Calculated properties

compound & symmetry & system & theory & remark & result & experiment \\
\hline
monoclinic Lu2O3 & C2/m, no. 12 & - & PBE & - & D_calc 9.945 g/cm3; mean distance to the closest neighbouring atom 2.206 Å; cell parameter a 13.94 Å; lattice parameter b 3.422 Å; c lattice constant 8.505 Å; conventional-cell β 100.6 ° & Lu2O3 (phase not stated): density = 9.42 g/cm³ (cubic) \\
RbAu3Se2 & P-3m1 & +3.6% biaxial strain in the (0001) plane & LDA+SOC & - & me* 0.30 mₑ & - \\
SrCaCu2Sb2 & P-3m1, no. 164 & [0001] axis strained uniaxially by +2% & WC & - & theoretical band gap 0.00 eV & - \\
Pd2Au3Cu2Si3 & P2/m, no. 10 & - & PBE & doubtful & density of states N(E) averaged over approximately EF ± 0.2 eV 0.306 states/eV per atom & - \\
WAs2 & C2/m & - & PET-OMat-S (machine-learned potential) & - & mean atomic volume 17.4 Å3/atom & - \\
HfSiO4 & P-4m2, no. 115 & pressurized to 5 GPa & PET-OMat-S (machine-learned potential) & - & mean atomic volume 10.0 Å3/atom & HfSiO4 (I41/amd) at ambient pressure: volume = 10.73 Å³/atom (diffraction) \\
In3PAsSb & Imm2, no. 44 & - & PBE & - & longest Sb bond length in the first coordination shell 2.820 Å & - \\
B2 CdAg & - & - & LAK & - & mean atomic volume 20.9 Å3/atom & volume = 18.46 Å³/atom (diffraction) \\
Be4TiV & F-43m & +2.4% biaxial strain in the (110) plane, other dimensions held & PBEsol & doubtful & total energy per atom referenced to zero strain 11.26 meV per atom & - \\
ordered Hf0.75Ti0.25N & Pm-3m, no. 221 & - & MACE-MPA-0 (machine-learned potential) & - & bulk elastic modulus 280 GPa & - \\
tetragonal WSi2 & - & - & PBE & - & polycrystalline shear wave velocity 4.417 km s⁻¹; Debye temperature from elastic constants 604.9 K & Debye temperature = 715 K \\
willemite-II Si3N4 & - & - & PBE+D3 & - & mean clamped-ion dielectric constant 4.692 & Si3N4 (amorphous): electronic permittivity = 3.8 \\
Ba2TiSnO6 & P4/mmm, no. 123 & - & PBE & - & theoretical band gap 1.65 eV & - \\
HfSn3S4O4 & Cmmm & - & PBE & - & theoretical band gap 0.00 eV & - \\
YSc2N3 & P-3m1, no. 164 & pressurized to 12 GPa & PBE & - & dilatation ΔV/V -5.664 % & - \\
Mn2SnTiO6 & R3 & - & PBE+U & - & max. atomic spin moment ms 4.555 Bohr magnetons & - \\
Cs2NaInCl6 & Fm-3m & +1.6% biaxial strain in the (001) plane & PET-OMAD-S+D3(BJ) (machine-learned potential) & - & total energy per atom referenced to zero strain 2.405 meV per atom; avg. in-plane stress (+ = tension) 0.840 GPa & - \\
NbWO4 & Pmn21, no. 31 & - & PBE & - & formation enthalpy -2.19 eV atom⁻¹ & - \\
Li2MnSnO4 & Imma, no. 74 & - & PBE+U & - & formation enthalpy -2.13 eV atom⁻¹ & - \\
Cr2SbTe & P-6m2 & - & HSE06 & - & max. atomic spin moment ms 3.672 Bohr magnetons & - \\
ordered W0.375Mo0.625N & P-6m2, no. 187 & pressurized to 2 GPa & PET-MAD-S 1.6 (machine-learned potential) & - & mean atomic volume 10.0 Å3/atom & - \\
alpha-GaPO4 & P3121 & +1.5% biaxial strain in the (0001) plane, other dimensions held & PBE & - & total energy per atom referenced to zero strain 0.911 meV per atom; avg. in-plane stress (+ = tension) 1.129 GPa & - \\
PbCdI4 & P4/mmm, no. 123 & - & TPSS & doubtful: it includes the strain energy of another functional's geometry & formation enthalpy -0.47 eV atom⁻¹ & - \\
Ga3Al2P4As & Cm, no. 8 & [001] axis strained uniaxially by +2% & LDA & doubtful & me* 0.36 mₑ & - \\